According to rMS-RPBEl, Hg2Zn3S4Se [Imm2] (on the lattice of Cd2Zn3S4Se) has a calculated band gap of 0.79 eV.
At the r²SCAN level, monoclinic CaH₄Se₂Br₂ [No. 12] shows a calculated band gap of 3.44 eV.
According to LDA, monoclinic Hg₃S₂Se [No. 5] has a calculated band gap of 0.81 eV.
According to HISS+SOC, rock-salt SnTe [No. 225] (+3% uniaxial strain along [110]) has a calculated band gap of 0.00 eV. As measured, unstrained SnTe (NaCl type, Fm-3m) has a band gap of 0.3 eV.
According to revPBE0, orthorhombic Sr₆SiGeO₂ [No. 44] (at 1 GPa) has a calculated band gap of 1.26 eV.
At the DD-RSH-CAM level, trigonal AlGa₂N₃ [No. 156] shows a calculated band gap of 4.15 eV. In experiments on AlGa2N3 (alloy, P63mc), the band gap is 4.09 eV (film, photoluminescence peak).
According to HSE06, V3Mo3Si2 [R32] has a calculated band gap of 0.00 eV.
According to HSE06, AuCaSb [F-43m] has a calculated band gap of 0.00 eV.
At the r²SCAN level, orthorhombic TiWTa₂C₄ [No. 65] shows a calculated band gap of 0.00 eV.
At the r2SCAN+rVV10 level, orthorhombic MoScN₃ [No. 40] (+4.5% biaxial strain in the (100) plane, other dimensions held) shows a calculated band gap of 1.01 eV.
At the HSE06 level, orthorhombic TaTi₃N₂ [No. 44] shows a calculated band gap of 0.00 eV.
According to HSEsol, triclinic PtCoRuV [No. 2] has a calculated band gap of 0.00 eV.